Simulation summary

GGA-PBE predicts that R-niobia [C2/m] has an average volume per atom of 14.3 Å³ per atom. Experimentally, it has a volume of 14.64 Å³/atom (diffraction).
GGA-PBE gives WSiC2 [P3m1] a DOS near EF (about ±0.2 eV) of 0.261 states/eV per atom and a mean Fermi velocity ⟨vF⟩ of 4.653 10⁵ m/s.
r²SCAN predicts that a niobium-on-tungsten substitution (Nb(W)) in MoWTa [I4mm] (11.1% Nb substitution) has a DOS near EF (about ±0.4 eV) of 0.440 states/eV per atom.
r²SCAN predicts that the (100) surface of LaFeSi [P4/nmm] (12.1 Å film) (remark: doubtful) has a WF of 3.10 eV. When LaFeSi (P4/nmm) is measured, the work function is 3.2 eV (powder).
DFT-LDA gives a (001)-oriented Hf2N2O surface [C2/c] (film thickness 7.2 Å) an electron affinity of 4.39 eV.
MACE-MPA-0 (machine-learned potential) gives TiHfPbSrO6 [I-4] (remark: doubtful: the cell and its end members may not have kept one structure) a formation energy referenced to the I4/m phases of Sr2HfTiO6 and Pb2HfTiO6 of -6.777 meV/atom.
GGA-PBE predicts that the (110) surface of zinc-blende CdS [F-43m] (12.6 Å film) has an E_vac − E_VBM of 6.00 eV. Measurements on CdS (phase not stated) find an ionisation energy of 6.7 eV (single crystal, (110) face, 1x1 surface).
HSE predicts that an antimony-on-silicon substitution (Sb(Si)) in γ-nickel(II) orthosilicate (1-in-4 replacement) has a calculated max. energy gap near EF of 1.055 eV, a calculated HOMO-LUMO gap of 0.727 eV, a total magnetic moment per cell of 15 μB and a maximum local spin moment of 1.698 μB.